DFT results

Cd3Zn3TeS3Se2 in Cm; HSE06; mean atomic volume: 25 Å³/atom
orthorhombic CuNiAl$_3$ in Cmcm; r2SCAN; mean atomic volume: 13 Å³/atom
hexagonal Hf$_3$PtCu$_2$Zn$_3$ in P$\bar{6}$2m; PET-MAD-S 1.6 (machine-learned potential) (remark: doubtful: it relaxed to a cell whose proportions differ from the given one's by over 8%); mean atomic volume: 16 Å³/atom
rhombohedral RbScPo$_2$ in R$\bar{3}$m; LC-ωPBE; mean atomic volume: 36 Å³/atom
CuSiO3 in Pmma; r²SCAN+D3(BJ) (remark: not the ground state); mean atomic volume: 11 Å³/atom [expt.: CuSiO3 (R-3): volume = 15.50 Å³/atom (diffraction)]
triclinic Ta$_2$RhNi$_8$ in P$\bar{1}$; PBEsol; mean atomic volume: 12 Å³/atom
tetragonal TiNb$_4$ in I4/m; r2SCAN; mean atomic volume: 18 Å³/atom
cubic SnC$_2$N$_4$ in Pn$\bar{3}$m; PET-MAD-S 1.6 (machine-learned potential); mean atomic volume: 28 Å³/atom
Ba3SrTiCoO8 in Amm2; PET-OMat-S (machine-learned potential); mean atomic volume: 15 Å³/atom
rhombohedral VCl$_3$ in R$\bar{3}$; rev-vdW-DF2; mean atomic volume: 22 Å³/atom [expt.: volume = 22.62 Å³/atom (diffraction)]
orthorhombic Fe$_5$PtPdNi$_3$ in Amm2; PBEsol; mean atomic volume: 12 Å³/atom
triclinic Y$_2$Sc$_4$As$_3$Te$_3$ in P$\bar{1}$; MACE-MPA-0 (machine-learned potential); mean atomic volume: 24 Å³/atom
orthorhombic LaYNi$_2$Ge$_4$ in Amm2; PBEsol; mean atomic volume: 18 Å³/atom
orthorhombic AgZn$_4$ in Immm; r2SCAN; mean atomic volume: 15 Å³/atom
Ti4InC2P in P-6m2; PBEsol; mean atomic volume: 13 Å³/atom
monoclinic Ga$_5$Al$_2$N$_5$P$_2$ in Cm; PET-MAD-S 1.6 (machine-learned potential); mean atomic volume: 13 Å³/atom
orthorhombic SrHN in Cmcm; HSE06; mean atomic volume: 15 Å³/atom
trigonal SrCd$_2$As$_2$ in P$\bar{3}$m1; r2SCAN; mean atomic volume: 26 Å³/atom
monoclinic RuCoSi$_2$ in P2$_1$; SevenNet-l3i5 (machine-learned potential); mean atomic volume: 12 Å³/atom
triclinic ordered Zn$_{0.5}$Cd$_{0.5}$GeAs$_2$ in P1; MACE-MPA-0 (machine-learned potential); mean atomic volume: 25 Å³/atom
cubic ZrCu$_2$Ga in Fm$\bar{3}$m; r2SCAN; mean atomic volume: 15 Å³/atom
cubic Ti$_3$Ga in Pm$\bar{3}$m; PBEsol; mean atomic volume: 16 Å³/atom [expt.: Ti3Ga (P63/mmc): volume = 16.54 Å³/atom (diffraction)]
cubic LiTiRhPb in F$\bar{4}$3m; r2SCAN; mean atomic volume: 16 Å³/atom
orthorhombic Au$_2$CuPbTe$_4$ in Fmm2; SevenNet-0 (machine-learned potential); mean atomic volume: 33 Å³/atom
RbZnP in P-6m2; HSE06; mean atomic volume: 27 Å³/atom
FeNiTe in P-3m1; rVV10; mean atomic volume: 18 Å³/atom
cubic Y$_2$CuGa in Fm$\bar{3}$m; r²SCAN+SOC; mean atomic volume: 22 Å³/atom
rhombohedral Y$_2$VRh$_3$ in R$\bar{3}$m; PBEsol; mean atomic volume: 17 Å³/atom
monoclinic WReS$_4$ in Cm; rev-vdW-DF2; mean atomic volume: 18 Å³/atom
tetragonal ordered In$_{0.75}$Al$_{0.125}$Ga$_{0.125}$As$_{0.75}$P$_{0.25}$ in I4/mmm; PBEsol; mean atomic volume: 21 Å³/atom
MoPt2SeS4Te in P1; rev-vdW-DF2; mean atomic volume: 21 Å³/atom
orthorhombic Al$_3$In$_3$P$_2$As$_3$Sb in Pmm2; r2SCAN; mean atomic volume: 26 Å³/atom